First-principles data

We ran DFT-PBE on trigonal CdZnSSe (P3m1) (+2% biaxial strain in the (0001) plane) and found that its volume is 25 Å³ per atom.
Experiment gives InTaO4 (P2/c) a volume of 11.98 Å³/atom (diffraction). We ran DFT (LDA) on tetragonal InTaO4 (indium orthotantalate) (P-4m2) and found that its volume is 11 Å³ per atom.